DFT results

| Compound | Symmetry | Case | Method | Remark | Result | experiment |
|---|---|---|---|---|---|---|
| half-Heusler ZnLiAs | F-43m, cubic | uniaxial [110] strain of +1% | WC | - | calculated band gap 0.55 eV | unstrained ZnLiAs (F-43m): band gap 1.51 eV (300 K, optical absorption edge) |
| Pb2Sn2Se3Te | Cm | - | DFT (PBEsol) | - | formation energy -0.44 eV per atom | - |
| ordered Cs₁.₅Rb₀.₅Te | P-4m2, tetragonal | biaxial ε∥ = -1.5%, (001) plane | r2SCAN+D3(BJ) | - | volume 55.9 Å³ per atom | - |
| NaKSeO4 | I-4 | - | SevenNet-0 (machine-learned potential) | - | bulk modulus 23 GPa | - |
| YTi3Al8 | R3m | - | r2SCAN+SOC | - | density of states within about 0.4 eV of the Fermi level 0.456 states/eV per atom | - |
| GaCuMg | P-62m, hexagonal | cell parameters taken from MgCuAl | DFT (r2SCAN) | - | resistivity from phonons at 300 K (in the basal plane) 15.91 μΩ cm; resistivity from phonons at 300 K (along c) 8.300 μΩ cm; electron-phonon coupling constant λ 0.438; electrons' mean free path at 300 K 10.64 nm | - |
| MoSbAs | Cmc2₁, orthorhombic | - | DFT (r2SCAN) | - | formation energy -0.02 eV per atom | - |
| MoW₂TaAs₄ | Amm2, orthorhombic | - | OFR2 | - | volume 16.3 Å³ per atom | - |
| Sc₂LaNO₂ | P-3m1, trigonal | - | DFT (PBEsol) | - | bulk modulus 177 GPa | - |
| NiMo | P4/nmm, tetragonal | cell parameters taken from TaNi | PET-OMat-S (machine-learned potential) | - | lowest optical phonon at the zone centre (negative if imaginary) -89.55 cm⁻¹ | - |
| Ga₂SrS₂Se₂ | Cccm, orthorhombic | - | rev-vdW-DF2 | doubtful: it includes the strain energy of another functional's geometry | formation energy -1.17 eV per atom | - |
| ordered ZnGeP₁.₅Sb₀.₅ | C2, monoclinic | - | DFT (r2SCAN) | doubtful | mean electronic relative permittivity 12.51; long-wavelength refractive index (mean over directions) 3.537 | - |
| Al₂Ru₂La | I4/mmm, tetragonal | cell parameters taken from LaRu₂Ga₂ | LDA+SOC | - | density of states within about 0.2 eV of the Fermi level 0.596 states/eV per atom | - |
| Ga₂In₂Co₂Fe | Fmmm, orthorhombic | - | LDA (VWN) | - | largest spin moment on one atom 0.000 μB | - |
| YRhSi | P4/nmm | - | DFT-LDA | - | density of states within about 0.4 eV of the Fermi level 0.646 states/eV per atom | - |
| BiAlCdS | R3m, rhombohedral | - | PET-OMAD-S (machine-learned potential) | - | elastic constant C44 13.27 GPa; Poisson's ratio (Hill average) 0.333; longitudinal speed of sound in a polycrystal 3.492 km/s; transverse speed of sound in a polycrystal 1.746 km/s; elastic Debye temperature 191.8 K | - |
| Cd₂HgSSe₂ | Cm, monoclinic | - | r2SCAN+D3(BJ) | - | volume 27.4 Å³ per atom | - |
| Sn₃ZnRu₄La₂ | P-4m2, tetragonal | cell parameters taken from La₂Ru₄ZnGe₃ | r2SCAN+SOC | - | density of states within about 0.2 eV of the Fermi level 0.430 states/eV per atom | - |
| Pt₃NiSc₄Sb₄ | P-43m, cubic | - | DFT (PBEsol) | - | hole mass (harmonic mean over directions) 0.269 m_e; shear modulus (Hill average) 61.62 GPa; Young's modulus (Hill average) 158.3 GPa; highest zone-centre vibration of the computed cell 265.4 cm⁻¹; energy of mixing from ScPtSb and ScNiSb in the F-43m structure 9.931 meV/atom; Poisson's ratio (Hill average) 0.284 | - |
| Fr2Tl3InCl6 | Amm2 | - | hybrid DFT (HSE06) | doubtful: it includes the strain energy of another functional's geometry | energy of mixing from FrTl2Cl3 and FrIn2Cl3 in the I4/mmm structure -0.965 meV/atom | - |
| AgCu₂Au | Pmmm, orthorhombic | - | DFT (PBEsol) | - | bulk modulus 154 GPa | - |
| Sn₂InPtBa | Imm2, orthorhombic | biaxial ε∥ = -1.6%, (001) plane | DFT (r2SCAN) | - | longest distance from In to its first shell of neighbours 2.710 Å; strain normal to the (001) plane 1.611 % | - |
| ordered Cd₀.₁₂₅Hg₀.₃₇₅Zn₀.₅Se | P3m1, trigonal | - | Stillinger-Weber (force field) | - | shear modulus (Hill average) 24.49 GPa; Young's modulus (Hill average) 64.60 GPa; elastic constant C11 103.0 GPa; elastic constant C12 46.18 GPa; elastic constant C13 37.67 GPa; elastic constant C33 88.96 GPa | - |
| CdCs₂Te₂ | Ibam, orthorhombic | - | DFT (PBEsol) | doubtful | hole mass (harmonic mean over directions) 1.146 m_e | - |
| Al₂AgLiS₄ | I-4, tetragonal | - | PET-MAD-S 1.6 (machine-learned potential) | without LO-TO splitting | highest zone-center phonon frequency 433 cm⁻¹ | - |
| Y₂La₂O | P4/mmm, tetragonal | - | BEEF-vdW | - | volume 27.2 Å³ per atom | - |
| W2Nb2CN3 | Amm2 | - | DFT (PBEsol) | - | lowest optical phonon at the zone centre (negative if imaginary) 177.4 cm⁻¹; electron-phonon coupling constant λ 0.291; electrons' mean free path at 300 K 11.54 nm | - |
| GaAlP2 | R-3m | - | SOGGA | - | lowest optical phonon at the zone centre (negative if imaginary) 54.94 cm⁻¹ | - |
| AgCNS | Cm | - | AFQMC | - | cohesive energy 4.305 eV/atom | - |
| PtAgWV | Pmmm, orthorhombic | - | hybrid DFT (HSE06) | - | volume 15.0 Å³ per atom | - |
| ordered Fe₃Sn₀.₅Si₀.₅ | P4/mmm, tetragonal | - | DFT (r2SCAN) | doubtful: it relaxed to a cell whose proportions differ from the given one's by over 8% | bulk modulus 153 GPa | - |
| Al₄PdNiRu₄ | Amm2, orthorhombic | - | MACE-MPA-0 (machine-learned potential) | - | lowest optical phonon at the zone centre (negative if imaginary) 43.64 cm⁻¹ | - |